| formula | space group | system | experiment | theory | remark | result |
|---|---|---|---|---|---|---|
| O2Sn | No. 154 | - | O2Sn (rutile (cassiterite), P42/mnm): highest zone-centre phonon = 773 cm⁻¹ (Raman) | PBE | without LO-TO splitting | highest phonon wavenumber at q = 0 (without LO–TO splitting) 753 1/cm |
| GeHfSi3Ti | No. 5 | - | - | r2SCAN | doubtful: it includes the strain energy of another functional's geometry | formation energy -0.44 eV atom⁻¹ |
| CoPdPt | I4mm | - | - | PBE | - | magnetization M 0.88 Bohr magnetons per atom |
| Cd3SSeTe | No. 156 | - | - | PBEsol | - | incompressibility 50 GPa |
| O5Y2Zr | No. 15 | - | - | PBE | - | reciprocal of the direction-averaged inverse hole effective mass 2.961 mₑ |
| Hg2O | No. 224 | - | - | LDA | doubtful | near-Fermi-level density of states (DOS, window half-width ≈ 0.2 eV) 0.306 states/eV per atom |
| NbO20Ta3V4 | No. 6 | - | - | PBE+U | - | largest on-site spin moment 0.000 Bohr magnetons |
| AgNi | No. 166 | (11-20)-plane biaxial strain: +2% | - | PBE | - | total DOS at the Fermi energy 1.050 states/eV per atom; Fermi-surface average of v_F 3.217 10⁵ m/s; E(ε) − E(0) 7.534 meV atom⁻¹; average of the two in-plane principal stresses (tension taken as positive) 4.284 GPa |
| RuTa2W | No. 123 | uniaxial [110] strain of -1.5% | - | PBEsol | without LO-TO splitting | highest phonon wavenumber at q = 0 (without LO–TO splitting) 208 1/cm |
| Sb2Te3 | - | sheet, -3% in-plane biaxial strain | - | PBEsol | - | E(ε) − E(0) 14.84 meV atom⁻¹; mean in-plane stress (σ_xx + σ_yy)/2 (negative in compression) -2.675 N/m |
| CsMnSb | No. 129 | - | - | PET-OMat-S (machine-learned potential) | - | incompressibility 17 GPa |
| GaO6Ti3 | No. 146 | - | - | SevenNet-l3i5 (machine-learned potential) | - | lowest zone-centre optic mode frequency (negative when imaginary) 127.6 1/cm |
| AlCu2O4Sc | No. 164 | - | - | MACE-MPA-0 (machine-learned potential) | - | lowest zone-centre optic mode frequency (negative when imaginary) 58.91 1/cm |
| AsHgSe2 | No. 166 | - | - | PBEsol+D3(BJ) | - | cell volume per atom 21.5 Å^3/atom |
| Ba3La2Bi3 | P-4m2 | - | - | PET-OMAD-S (machine-learned potential) | - | cell volume per atom 38.4 Å^3/atom |
| Cd3MgS2Se2 | No. 156 | - | - | PBE | - | cell volume per atom 27.3 Å^3/atom |
| BiMg2 | No. 191 | - | - | r2SCAN | - | cell volume per atom 25.8 Å^3/atom |
| AlGaGe2Mn2 | No. 99 | (110)-plane biaxial strain: -1.6% | - | PBE | - | magnetization M 0.57 Bohr magnetons per atom |
| rock-salt BrCs | - | - | BrCs (Pm-3m): highest zone-centre phonon = 76.39 cm⁻¹ (measured phonon dispersion) | PBE | without LO-TO splitting | highest phonon wavenumber at q = 0 (without LO–TO splitting) 64 1/cm |
| GeS4Y2 | No. 119 | uniaxial ε_[001] = +2.25%, ε_⊥ = 0 | - | PBE | - | mean nearest-neighbour distance 2.738 Å; d_min(S–first shell) 2.728 Å; longest S bond length in the first coordination shell 2.880 Å |
| Mn3Sn | No. 194 | (0001)-plane biaxial strain: +0.8% | - | PET-OMat-S (machine-learned potential) | - | cell volume per atom 13.3 Å^3/atom |
| Hf2CN | R-3m | -0.75% uniaxial strain along [0001] | - | PBEsol | - | near-Fermi-level density of states (DOS, window half-width ≈ 0.2 eV) 0.231 states/eV per atom; E(ε) − E(0) 0.910 meV atom⁻¹; uniaxial stress (tension positive) -3.219 GPa |
| MgO3Sn | No. 155 | - | MgO3Sn (phase not stated): optical gap = 3.38 eV (film, direct allowed, spray-deposited from 1:1 Mg:Sn solution, annealed at 500 C, Tauc plot) | PBEsol | - | calculated energy band gap 2.12 eV |
| K5Sr2P3 | Fmmm | - | - | LDA | - | reciprocal of the direction-averaged inverse hole effective mass 0.684 mₑ |